First-principles data

We ran r²SCAN on Pd5Sn (space group C2/m) and found that its density of states within about 0.2 eV of the Fermi level is 0.615 states/eV per atom.
When hexagonal La2O3 (space group P-3m1) (-1.5% uniaxial strain along [11-20]) is calculated with PET-OMAD-S (machine-learned potential) (remark: doubtful: it relaxed to a cell whose proportions differ from the given one's by over 8%), the volume is 16 Å³ per atom. In experiments on unstrained La2O3 (Ia-3), the volume is 18.62 Å³/atom (diffraction).
We ran M08-SO on LiMgH3 (space group R3c) (+1.5% shear strain between [11-20] and [1-100]) and found that its calculated smallest direct gap is 8.011 eV.
We ran r²SCAN on PdP2 (space group C2/c) (-2.4% uniaxial strain along [001], other dimensions held) and found that its calculated band gap is 0.6 eV. As measured, unstrained PdP2 (C2/c) has a band gap of 0.65 eV.
When tetragonal GaAlPSb (space group P-4m2) (at 3 GPa) is calculated with MN15, the calculated band gap is 2.2 eV.
When tetragonal Pb2CdSnTe4 (space group P4mm) (-1.6% biaxial strain in the (110) plane) is calculated with optPBE-vdW, the density of states within about 0.2 eV of the Fermi level is 0.114 states/eV per atom, the energy relative to the unstrained cell is 6.171 meV/atom and the mean in-plane stress, positive in tension is -1.858 GPa.
When Sc2Te (space group I4/mmm) (-3% biaxial strain in the (001) plane) is calculated with GGA-PBEsol, the lowest optical phonon at the zone centre (negative if imaginary) is 91.98 cm⁻¹.
When BaAg4La (space group F-43m) is calculated with GGA-PBEsol (remark: doubtful), the phonon-limited resistivity at 300 K is 239 μΩ cm.
We ran MACE-MPA-0 (machine-learned potential) on Ta4GaC2P (space group P-6m2) and found that its formation energy is -0.6 eV per atom.
When tetragonal V4Rh4Ga2BiSb (space group I-4) is calculated with GGA-PBEsol, the formation energy is -0.2 eV per atom.
We ran AM05+SOC on SrMg2H6 (space group P4/mmm) (remark: without LO-TO splitting) and found that its highest zone-center phonon is 1730 cm⁻¹.
We ran r²SCAN+D3(BJ) on rhombohedral ordered GaTe0.5S0.5 (space group R3m) (at 1 GPa) and found that its calculated band gap is 0.9 eV.
We ran HISS on Cu2SbPS8 (space group C2) (remark: doubtful: it includes the strain energy of another functional's geometry) and found that its energy of mixing from CuPS4 and CuSbS4 in the P-1 structure is -1.291 meV/atom.
When hexagonal Ca3AlAsO3 (space group P63/mmc) is calculated with r²SCAN, the lowest optical phonon at the zone centre (negative if imaginary) is -198.0 cm⁻¹, the mean electronic relative permittivity is 5.441 and the long-wavelength refractive index (mean over directions) is 2.333.
When rhombohedral Ca2CuZn3 (space group R-3m) is calculated with r²SCAN, the phonon-limited resistivity at 300 K is 16 μΩ cm.
When Hg4SSe2Te (space group R3m) is calculated with PET-OMat-S (machine-learned potential), the volume is 31 Å³ per atom.